Simulation summary

formula & space group & case & expt. & functional & remark & result \\
\hline
CuBiOTe & P4/nmm & (100) surface, 6.0 Å film & bulk CuBiOTe (P4/nmm): band gap = 0.4 eV (approximate value) & PBE+D3 & - & computed band gap 0.00 eV \\
LiAlSiGeO6 & C2, No. 5 & - & - & MS2 & - & CBM effective mass 0.46 m_e \\
FeCo2 & Cmcm, No. 63 & - & - & r²SCAN & - & computed band gap 0.00 eV \\
Hf2CSi & Imm2 & (100) surface, 4.6 Å film & - & r²SCAN & - & surface energy σ 1.88 J/m^2 \\
titanium dioxide(B) & - & (001)-oriented surface, 18.8 Å thick film & TiO2 (rutile, P42/mnm): electron affinity = 4 eV (single crystal, vacuum-reduced n-type, derived using Au work function 4.9 eV, Au Schottky barrier height) & PBE & - & electron affinity χ 4.38 eV \\
Ga2SbBi & R3m, No. 160 & Te_Bi, 25% Te doping & - & PW91 & - & density of states within about 0.4 eV of the Fermi energy 0.173 states/eV per atom \\
InSe (indium monoselenide) & R3m, No. 160 & - & - & optB88-vdW & - & cell volume per atom 31.2 Å^3/atom \\
Ta2O5 (tantalum pentoxide) & Pmmn, No. 59 & (010)-oriented surface, 6.6 Å thick film & Ta2O5 (phase not stated): electron affinity = 3.2 eV & PBE & - & electron affinity χ 3.59 eV \\
Sc4In2AlN7 & R3m, No. 160 & neutral V_In (site 2 of 2), 42-atom supercell & - & PBEsol & doubtful: the moment doesn't fit the electron count, so bands are partly filled on this k-mesh & net magnetic moment of the simulation cell (spin only) 1.39 μB; maximum atom-resolved spin moment 0.286 μB \\
B19 WIr (001) surface & Pmma, No. 51 & 14.6 Å thick film & - & optB86b-vdW & - & computed band gap 0.00 eV \\
cubic cadmium selenide & F-43m, No. 216 & - & band gap = 1.7 eV (zincblende, 300 K) & PBE & - & computed band gap 0.49 eV \\
MgGeO3 (magnesium metagermanate) & C2/m, No. 12 & - & MgGeO3 (C2/c): volume = 10.88 Å³/atom (293 K, diffraction) & MACE-MPA-0 (machine-learned potential) & - & cell volume per atom 11.0 Å^3/atom \\
Al3N2As (11-20) surface & P3m1, No. 156 & 8.2 Å thick film & - & PBEsol & doubtful: the gap is so narrow that the bands may be crossed or inverted & computed minimum direct energy gap 0.110 eV \\
Pt3S2Se4 & C2/m, No. 12 & ultrathin sheet, 2-layer slab & - & PBE+D3(BJ) & - & cleaving energy 0.64 J/m^2 \\
Pb4SSe3 & P4/mmm & (110) surface, 15.1 Å film & - & r2SCAN+rVV10 & doubtful: it includes the strain energy of another functional's geometry & surface energy σ 0.38 J/m^2 \\
SrCu2Sb2 & P4/nmm & (110) surface, 4.5 Å film & - & r²SCAN & - & avg. NN distance r_NN 2.667 Å; slab thickness between the outermost nuclei 2.955 Å; minimum interatomic distance 2.548 Å \\
InGaSeTe & C2 & - & - & PBE & - & minimum interatomic distance 2.483 Å \\
Cd4SO3 & P-43m & - & - & SevenNet-l3i5 (machine-learned potential) & - & transverse wave speed c_T in a polycrystalline solid 1.723 km s⁻¹; Debye temperature from elastic constants 217.5 K \\
NbSiAs & P4/nmm & Ta substituting for Nb, 1 in 8 & - & AM05 & - & density of states within about 0.4 eV of the Fermi energy 0.246 states/eV per atom \\
Sr2CN2Cl2 & C2/m & S substituting for N, 12.5% S & - & PBE0@PBE & doubtful & computed largest spacing between adjacent energy levels near the Fermi level 2.798 eV \\
Ca3Ag3As2P & P-62c, No. 190 & - & - & LDA & doubtful: it includes the strain energy of another functional's geometry & formation enthalpy -0.86 eV/atom \\
AgCuIn4 & I422, No. 97 & - & - & PET-MAD-S 1.6 (machine-learned potential) & - & B_0 60 GPa \\
Hf5NbCN5 & P3m1, No. 156 & Ti_Hf (site 4 of 5), substituted fraction x = 1/15 & - & PBE & - & density of states within about 0.4 eV of the Fermi energy 0.313 states/eV per atom \\
GeSi3 & P2/m, No. 10 & - & - & HSE06@PBE & - & computed minimum direct energy gap 1.171 eV \\